Q: What does PBE give for Sn2ZrTiO6 (Pmm2)?
A: The atomic volume is 14.4 A^3/atom.

Task: estimate the PET-OMat-S (machine-learned potential) result for LiLu2ZnIn2 (P-6m2).
Answer: atomic volume 22.1 A^3/atom

Q: What does PBE give for aragonite-type PbCO3 (+1% biaxial strain in the (001) plane)?
A: The atomic volume is 14.2 A^3/atom.
Measurements on unstrained PbCO3 (Pnma) find a volume of 13.54 Å³/atom (diffraction).

Task: estimate the MACE-MPA-0 (machine-learned potential) result for Ba2SrIrO6 (Fm-3m).
Answer: atomic volume 16.3 A^3/atom
In experiments on Ba2SrIrO6 (R-3m), the volume is 15.63 Å³/atom (298 K, diffraction).